First-principles data

the Ba-Na-Y compound BaNa2Y in P4/mmm was studied in r²SCAN, where its ρ0λ along c equals 31.14 10⁻¹⁶ Ω m².

D022 tantalum trialuminide (-1.5% biaxial strain in the (100) plane) was studied in rSCAN, where its mean density of states in a window of roughly ±0.2 eV centred on EF equals 0.143 states/eV per atom.

ordered Zr2Ge0.5Si0.5 in I422 was studied in HISS, where its mean density of states in a window of roughly ±0.2 eV centred on EF equals 0.372 states/eV per atom.

Within LDA, Sc4HfZrIn2 in I4/mmm is found to have a mean density of states in a window of roughly ±0.4 eV centred on EF of 0.956 states/eV per atom and a mixing enthalpy with respect to P4/mmm Sc2ZrIn and P4/mmm Sc2HfIn of 1.926 meV atom⁻¹.

Within PBEsol, MgZn3Se2Te2 in P3m1 is found to have an orientationally averaged effective hole mass (harmonic average) of 0.268 m_e, a G_Hill of 20.31 GPa, an E_VRH of 53.75 GPa, an elastic stiffness coefficient c11 of 78.44 GPa and an elastic stiffness coefficient c12 of 37.36 GPa.

Within PET-OMAD-S (machine-learned potential), MgZn4O5 in I4/mmm (-0.75% biaxial strain in the (100) plane) is found to have an average volume per atom of 10 Å³ per atom.

Within rVV10, the Ir-Au-Sn compound IrAuSn4 in P4/mmm is found to have an average volume per atom of 25 Å³ per atom.

platinum tin phosphide (Pt5SnP) in P4/mmm was studied in r²SCAN, where its lowest zone-centre optic mode frequency (negative when imaginary) equals 49.61 cm⁻¹.

B19 MoPt (-1.6% biaxial strain in the (010) plane) was studied in MEAM (force field) (remark: without LO-TO splitting), where its maximum zone-center phonon frequency (no LO-TO splitting) equals 375 cm⁻¹.

Ni3In in P63/mmc (-1.6% uniaxial strain along [1-100]) was studied in r²SCAN, where its lowest zone-centre optic mode frequency (negative when imaginary) equals 84.55 cm⁻¹.

Within WC, rubidium potassium zinc fluoride (RbKZn2F6) in Fm-3m (remark: doubtful: it includes the strain energy of another functional's geometry) is found to have an enthalpy of formation of -2.5 eV per atom.

Within r²SCAN, BaIrGe in P4/nmm is found to have an elastic stiffness coefficient c33 of 25.28 GPa, an elastic stiffness coefficient c44 of 5.74 GPa, a Poisson's ratio (Hill) of 0.245, an aggregate compressional wave velocity VP of 2.716 km s⁻¹, a transverse acoustic velocity vT in polycrystalline form of 1.579 km s⁻¹ and a ΘD (elastic) of 168.8 K.

ordered CdBr1.5Cl1.5 in C2 (at 1 GPa) was studied in DSH, where its calculated bandgap energy equals 5.0 eV.

the Pd-Cu compound PdCu in C2/m (on the lattice of PdAu) was studied in HSE06, where its calculated bandgap energy equals 0.0 eV. In the lab, unstrained PdCu (Pm-3m) shows a band gap of 0 eV (metallic, no gap).

Ba3NAs in P6_3/mmc was studied in PET-OMAD-S+D3(BJ) (machine-learned potential), where its lowest zone-centre optic mode frequency (negative when imaginary) equals -26.88 cm⁻¹.

LuAg2In in Fm-3m was studied in SCAN, where its average volume per atom equals 20 Å³ per atom.

chalcopyrite CuTlTe2 (-0.5% biaxial strain in the (001) plane) was studied in PBEsol (remark: without LO-TO splitting), where its maximum zone-center phonon frequency (no LO-TO splitting) equals 185 cm⁻¹.

Within LDA, Sr2ZnO2Br2 in C2/m (+0.5% biaxial strain in the (100) plane) is found to have a total energy per atom referenced to zero strain of 0.262 meV atom⁻¹ and a mean in-plane stress σ∥ (positive = tensile) of 0.400 GPa.

Within HSE06, the Ca-Mg-Cu compound Ca3MgCu2 in P4/mmm is found to have an enthalpy of formation of 0.0 eV per atom.

Within LDA, zirconium ditelluride (ZrTe2) in R-3m (at 4.5 GPa) is found to have a calculated bandgap energy of 0.0 eV.

Within PBEsol, MgZnSSe in R3m (at 0.5 GPa) is found to have a lowest zone-centre optic mode frequency (negative when imaginary) of 37.63 cm⁻¹, a one-third of the trace of the high-frequency dielectric tensor of 5.566, a static refractive index n(0) averaged over directions of 2.359 and a linear birefringence (e-ray index minus o-ray index) of -0.052.

Within MS2, rock-salt cadmium selenide (-2.4% biaxial strain in the (110) plane) is found to have a mean density of states in a window of roughly ±0.2 eV centred on EF of 0.205 states/eV per atom, a mean Fermi speed of 3.580 10⁵ m/s, a total energy per atom referenced to zero strain of 10.22 meV atom⁻¹ and a mean in-plane stress σ∥ (positive = tensile) of -3.027 GPa.

Within HSE06, GaSeS in Pmna is found to have a calculated direct band gap of 2.916 eV.

Cd2Sn2SSe2Te in Pmm2 was studied in r²SCAN, where its density equals 6.282 g/cm³, its mean NN distance equals 2.837 Å, its cell parameter a equals 4.129 Å, its b equals 5.980 Å, its c equals 8.347 Å and its mean distance between the cadmium site and the 6 closest atoms equals 2.956 Å.

Cu2HgSiSe2S2 in Fmm2 was studied in PBEsol, where its enthalpy of formation equals -0.4 eV per atom.

the Ba-Au compound Ba2Au in P-3m1 (+1.5% shear strain between [11-20] and [0001]) was studied in PET-OMat-S (machine-learned potential), where its total energy per atom referenced to zero strain equals -0.699 meV atom⁻¹ and its shear stress equals -0.211 GPa.

RbLiTeF6 in P312 was studied in PBEsol+D3, where its average volume per atom equals 17 Å³ per atom.

HgTl2PbCl4 in C2/m (-3% biaxial strain in the (100) plane) was studied in r²SCAN, where its lowest zone-centre optic mode frequency (negative when imaginary) equals 22.55 cm⁻¹, its one-third of the trace of the high-frequency dielectric tensor equals 4.690 and its static refractive index n(0) averaged over directions equals 2.166.

Within rev-vdW-DF2, SnGe5S2Te4 in Cm (remark: doubtful: it includes the strain energy of another functional's geometry) is found to have an enthalpy of formation of -0.2 eV per atom.

Within r²SCAN, Cd2SSe in Pmc21 is found to have a density of 5.148 g/cm³, a mean NN distance of 2.574 Å, a cell parameter a of 4.252 Å, a b of 7.361 Å, a c of 6.922 Å and a mean distance between the cadmium site and the 4 closest atoms of 2.602 Å.

MgCdS2 in R3m (-1.5% biaxial strain in the (0001) plane) was studied in CHGNet 0.3.0 (machine-learned potential), where its average volume per atom equals 24 Å³ per atom.

the Ti-Cu-Ag compound Ti4CuAg in Cmmm was studied in HSE06, where its average volume per atom equals 16 Å³ per atom.